Computed values

- NdN (Fm-3m): rVV10 volume 17.6 Å³ per atom; vs expt.: volume 16.87 Å³/atom (diffraction)
- B11 ZrAg: MS2 volume 19.7 Å³ per atom; vs expt.: volume 19.85 Å³/atom (diffraction)
- HfGeO4 (I4_1/a): PBEsol, at 300 K with vibrations, on the crystal relaxed again in that volume 10.4 Å³ per atom; vs expt.: volume 10.34 Å³/atom (diffraction)
- K4Ge(P2S6)2 (C2/c): DFT (r2SCAN) volume 26.7 Å³ per atom; vs expt.: volume 25.91 Å³/atom (293 K, diffraction)
- spinel FeCr2S4 (Fd-3m): BEEF-vdW volume 17.9 Å³ per atom; vs expt.: volume 17.85 Å³/atom (diffraction)
- cubic NiS2: HSE06+D3 (remark: D3 may have made this false) volume 15.1 Å³ per atom; vs expt.: volume 15.32 Å³/atom (295 K, diffraction)
- KB3O5 (P2_1/c): rVV10 volume 12.1 Å³ per atom
- GdNi (Cmcm): HSE06+D3 volume 19.1 Å³ per atom; vs expt.: volume 20.62 Å³/atom (diffraction)
- antifluorite Li2Te (Fm-3m): PET-OMat (a learned potential that was trained on PBE), at its own relaxed structure and not DFT's volume 23.0 Å³ per atom; vs expt.: volume 22.93 Å³/atom (diffraction)
- Pb5S2I6 (C2/m): revPBE+D3 volume 34.8 Å³ per atom; vs expt.: volume 35.26 Å³/atom (diffraction)
- Pb2(VO)3(SeO3)5 (Pnma): DFT-LDA volume 13.5 Å³ per atom; vs expt.: volume 14.74 Å³/atom (293 K, diffraction)
- CaMn2O4 (Pbcm): PBE+D3 volume 10.9 Å³ per atom; vs expt.: volume 10.91 Å³/atom (300 K, diffraction)
- LuPd3 (Pm-3m): MS2 volume 16.4 Å³ per atom; vs expt.: volume 16.35 Å³/atom (diffraction)
- CaWO4 (I41/a): DFT (PBEsol) volume 12.8 Å³ per atom; vs expt.: volume 13.02 Å³/atom (298 K, diffraction)
- Y2C electride (R-3m): LAK volume 23.7 Å³ per atom; vs expt.: volume 22.71 Å³/atom (diffraction)
- AlB2-type ZrB2 (P6/mmm): LAK volume 10.5 Å³ per atom; vs expt.: volume 10.18 Å³/atom (diffraction)
- cubic BAs: RPBE volume 14.2 Å³ per atom; vs expt.: volume 13.63 Å³/atom (diffraction)
- chalcopyrite AgAlSe2: OFR2 volume 24.1 Å³ per atom; vs expt.: volume 23.83 Å³/atom (diffraction)
- CeRu4P12 (Im-3): BLYP volume 16.5 Å³ per atom
- PbCu2O2 (C2/c): vdW-DF3-opt2 volume 15.2 Å³ per atom; vs expt.: volume 15.08 Å³/atom (diffraction)
- marcasite-type RuSb2 (Pnnm): PBE+D3 volume 21.1 Å³ per atom; vs expt.: volume 21.05 Å³/atom (diffraction)
- α-K2Hg3Sn2S8: vdW-DF3-opt2 volume 27.2 Å³ per atom; vs expt.: volume 27.20 Å³/atom (293 K, diffraction)
- fcc Ag: revPBE+D3 volume 16.5 Å³ per atom; vs expt.: volume 17.06 Å³/atom (diffraction)
- Sr2ZnSn2OS6 (P-42_1m): DFT-LDA volume 23.3 Å³ per atom
- Gd3Ga5O12 garnet: revPBE+D3 volume 12.0 Å³ per atom; vs expt.: volume 11.87 Å³/atom (diffraction)
- Fe2MnGa (Fm-3m): DFT-LDA volume 10.7 Å³ per atom
- Bi2Mo3O12 (P21/c): DFT (PBEsol) volume 13.9 Å³ per atom; vs expt.: volume 14.13 Å³/atom (296 K, diffraction)
- alpha-Ta5Si3 (I4/mcm): revPBE+D3 volume 15.4 Å³ per atom; vs expt.: volume 15.76 Å³/atom (diffraction)
- ThOS (P4/nmm): PBE0 volume 17.6 Å³ per atom; vs expt.: volume 17.66 Å³/atom (diffraction)
- MnSiO3 clinopyroxene: revTPSS volume 11.7 Å³ per atom; vs expt.: volume 11.39 Å³/atom (diffraction)
- Cs2NaBiCl6 (Fm-3m): DFT (r2SCAN) volume 32.3 Å³ per atom; vs expt.: volume 31.87 Å³/atom (298 K, diffraction)
- CsTi3Bi5 (P6/mmm): SCAN volume 31.0 Å³ per atom